Calculated properties

With DFT (PBEsol), we obtain for Fe9NiPd2 (#123) a magnetic moment of 2.1 Bohr magnetons per atom.
Calculations on fcc titanium (uniaxial [110] strain of +1.6%) with spline MEAM (force field) yield a ΔE vs. the undeformed cell of 1.421 meV/atom and an axial stress under uniaxial loading (tensile positive) of 1.552 GPa.
Calculations on La2SSe2 (#187) (-1% isotropic strain within the (10-10) plane) with HSE06@PBE yield a computed band gap Eg of 2.2 eV.
With rev-vdW-DF2, we obtain for SnBi2Te4 (#119) (uniaxial [001] strain of +0.5%) a ΔE vs. the undeformed cell of 0.255 meV/atom and an axial stress under uniaxial loading (tensile positive) of 0.418 GPa.
Calculations on GaB3N2P2 (#25) with rVV10 yield a longest center-to-vertex distance in the P coordination polyhedron of 2.039 Å.
Calculations on HScO2 (Pa-3) (on the lattice of HInO2) with DFT (PBE) yield a computed minimum direct energy gap of 3.842 eV.
With DFT (PBEsol), we obtain for SnMgGe2N4 (#8) a CBM effective mass of 0.56 mₑ.
Calculations on MoFeB (Fmmm) (+2% biaxial strain in the (001) plane) with SevenNet-0 (machine-learned potential) yield a volume per atom of 11 Å³/atom.
Calculations on VAsI (#187) with rev-vdW-DF2 yield an average DOS within approximately ±0.2 eV of the Fermi level of 0.699 states/eV per atom, a spin polarization near EF of 82.85 % and a maximum spin magnetic moment on a single atom of 2.561 Bohr magnetons.
With BLYP, we obtain for WMoP3N (Cm) an average DOS within approximately ±0.2 eV of the Fermi level of 0.194 states/eV per atom.
As measured, Al0.5In0.5N (alloy, wurtzite, P63mc) has an optical gap of 2.56 eV (film, sputtered on sapphire, degenerate n-type 10^20-10^21 cm-3, Burstein-Moss shifted). With DFT (r2SCAN), we obtain for InAlN2 (#26) a computed band gap Eg of 1.8 eV.
With DFT (r2SCAN), we obtain for ScTaO4 (scandium tantalate) (#7) (+2% isotropic strain within the (010) plane) a longest center-to-vertex distance in the Sc coordination polyhedron of 2.331 Å and a (010) out-of-plane strain of -1.418 %.
With DFT (PBE), we obtain for InAlNSb (#156) a volume per atom of 23 Å³/atom.
With PET-OMAD-S (machine-learned potential), we obtain for CdAs (#61) (-0.8% isotropic strain within the (001) plane) a ΔE vs. the undeformed cell of 0.895 meV/atom and an average in-plane stress (tensile positive) of -0.776 GPa.
Calculations on YGa2AlN4 (Pm) with DFT (PBEsol) yield a mh* (harmonic average over directions) of 1.736 mₑ.
With DFT (PBEsol), we obtain for TiSi (Cmmm) an average DOS within approximately ±0.2 eV of the Fermi level of 0.540 states/eV per atom.
Calculations on CdZnS2 (#115) (uniaxial [100] strain of -3%) with MACE-MPA-0 (machine-learned potential) yield a ΔE vs. the undeformed cell of 4.436 meV/atom and an axial stress under uniaxial loading (tensile positive) of -2.064 GPa.
Calculations on PbSnO3 (lead metastannate) (#99) with rev-vdW-DF2 (remark: doubtful) yield a mh* (harmonic average over directions) of 1.732 mₑ.
As measured, Au (P63/mmc) has a volume of 17.77 Å³/atom (diffraction). With PET-OMat-S (machine-learned potential), we obtain for 2H-gold a volume per atom of 18 Å³/atom.
With DFT (PBEsol), we obtain for MgAl2ZrO6 (#123) an elastic stiffness c33 of 381.2 GPa and an elastic stiffness c44 of 97.77 GPa.
Calculations on a 2D slab of SnO (tin monoxide) (at the lattice parameters of PbO) with HSE06@PBE yield an ionization potential (IP) of 6.0 eV.
With PET-OMAD-S (machine-learned potential), we obtain for Co3RhAl4 (#229) (-1.5% isotropic strain within the (110) plane) a ΔE vs. the undeformed cell of 6.671 meV/atom and an average in-plane stress (tensile positive) of -6.274 GPa.
With DFT (PBE), we obtain for TiTaAl6 (#123) (-0.5% isotropic strain within the (001) plane) a cell parameter a of 3.830 Å, a c of 8.640 Å, a density of 5.120 g/cm³, a nearest-neighbor distance averaged over all atoms of 2.708 Å, a d_min(Al–first shell) of 2.708 Å and a longest center-to-vertex distance in the Al coordination polyhedron of 2.895 Å.
Calculations on CoNi2B3 (#12) (at 6 GPa) with PET-OMat-S (machine-learned potential) yield a volume per atom of 8 Å³/atom.
Calculations on Mg4HfZrO8 (#12) with r2SCAN+rVV10 yield a CBM effective mass of 1.19 mₑ.
With PW91, we obtain for B2 TiRu an average DOS within approximately ±0.2 eV of the Fermi level of 0.274 states/eV per atom.
With PET-OMAD-S (machine-learned potential), we obtain for TaNb3N4 (#25) an E_form of -1.3 eV/atom.
With PET-MAD-S 1.6 (machine-learned potential), we obtain for Rb2SnPbI6 (#123) a bulk modulus B0 of 16 GPa.
With DFT (r2SCAN), we obtain for BaSrTi2O6 (Fm-3m) (+0.5% biaxial strain in the (001) plane) (remark: doubtful) a mh* (harmonic average over directions) of 1.187 mₑ.
With optB88-vdW, we obtain for CO2 (carbon dioxide) (#15) a CBM effective mass of 2.33 mₑ.
Calculations on rhombohedral BaTiO3 (R3m) (+1% biaxial strain in the (0001) plane) with PET-OMat-S (machine-learned potential) yield a ΔE vs. the undeformed cell of 2.217 meV/atom and an average in-plane stress (tensile positive) of 2.549 GPa.
Calculations on CdZnTe2 (P-4m2) (-1.2% biaxial strain in the (110) plane) with PBE0@PBE yield a computed minimum direct energy gap of 2.398 eV.